Computed values

AuSn4 [Ccce]; DFT-LDA; lattice parameter along the a axis: 6.486 Å; lattice constant b: 11.64 Å; c-axis lattice parameter: 6.381 Å; mass density: 9.259 g/cm3; mean NN distance: 2.831 Å; minimum interatomic distance: 2.831 Å; vs expt.: a = 6.516 Å (298 K, Bond X-ray diffractometry, on the paper's own axes); AuSn4 (η, PtSn4 type, Aea2): density = 9.2 g/cm³
antiperovskite Mn₃AlN; GGA-PBEsol; lattice parameter along the a axis: 3.724 Å; vs expt.: a = 3.854 Å (polycrystal, 298 K, XRD)
AlB2P3 [Cmc21]; GGA-PBE; lattice parameter along the a axis: 10.33 Å; lattice constant b: 5.952 Å; c-axis lattice parameter: 5.615 Å
MgCuAl2 [Cmcm]; GGA-PBEsol; lattice parameter along the a axis: 3.988 Å; lattice constant b: 9.234 Å; c-axis lattice parameter: 7.057 Å; mass density: 3.625 g/cm3; mean NN distance: 2.524 Å; minimum interatomic distance: 2.489 Å; vs expt.: a = 4.012, b = 9.265, c = 7.124 Å (diffraction, on the paper's own axes)
C1 N1 Ti2 [R3̄m]; GGA-PBEsol; lattice parameter along the a axis: 3.001 Å; c-axis lattice parameter: 14.75 Å
Co2 Fe3 Ni1 [P3̄m1]; GGA-PBE; lattice parameter along the a axis: 4.023 Å; c-axis lattice parameter: 4.939 Å; mass density: 8.252 g/cm3; mean NN distance: 2.457 Å; minimum interatomic distance: 2.451 Å
Bi2 Mn1 Se2 Te2 [R3m]; PBE+D3(BJ); lattice parameter along the a axis: 4.162 Å; c-axis lattice parameter: 38.97 Å; mass density: 7.549 g/cm3; mean NN distance: 2.867 Å; mean interlayer distance: 12.99 Å
Hf1 S1 Se1 [P3m1]; r2SCAN+D3(BJ); lattice parameter along the a axis: 3.687 Å; c-axis lattice parameter: 12.19 Å
Mo1 N3 W2 [P6̄m2], O(N) (next to 6 W), under +2% of biaxial strain in the (0001) plane, 1 in 12; GGA-PBEsol; lattice parameter along the a axis: 2.901 Å; c-axis lattice parameter: 8.532 Å; ⟨dNN⟩ (dopant site, 6-fold coordination): 2.277 Å; change in cell volume per atom: 0.718 %
S2 Se2 Ta1 W1 [P3m1]; PBE+D3(BJ); lattice parameter along the a axis: 3.289 Å; c-axis lattice parameter: 12.34 Å
Cd3Se2Te [P21], S substituting for Se (site 1 of 2), 1 in 8; GGA-PBEsol; lattice parameter along the a axis: 4.384 Å; lattice constant b: 7.159 Å; c-axis lattice parameter: 11.60 Å; ⟨dNN⟩ (dopant site, 4-fold coordination): 2.559 Å; change in cell volume per atom: -1.050 %
Al1 In1 O6 Sc2 [R3]; GGA-PBEsol; lattice parameter along the a axis: 5.227 Å; c-axis lattice parameter: 13.96 Å
Al2 As3 B1 [P3m1], Ge(As) (next to 1 B), 1 in 12; GGA-PBE; lattice parameter along the a axis: 3.823 Å; c-axis lattice parameter: 9.661 Å; mean shortest interatomic distance from the doping site: 2.062 Å; change in cell volume per atom: -0.114 %
Ge4 O1 S3 [Pm], In(Ge) (site 2 of 4), 6.25% In; rev-vdW-DF2; lattice parameter along the a axis: 4.487 Å; lattice constant b: 3.573 Å; c-axis lattice parameter: 9.993 Å; ⟨dNN⟩ (dopant site, 3-fold coordination): 2.601 Å; change in cell volume per atom: 1.149 %
MnV₂O₆ (manganese(II) metavanadate) [C2/m]; GGA-PBEsol; lattice parameter along the a axis: 9.813 Å; lattice constant b: 3.431 Å; c-axis lattice parameter: 6.951 Å; vs expt.: a = 9.301, b = 3.532, c = 6.752 Å (powder XRD, on the paper's own axes)
Li2CuVS4 [P-42m], Mo substituting for V, 1 in 4; GGA-PBEsol; lattice parameter along the a axis: 5.903 Å; c-axis lattice parameter: 5.304 Å; ⟨dNN⟩ (dopant site, 4-fold coordination): 2.242 Å; change in cell volume per atom: 0.558 %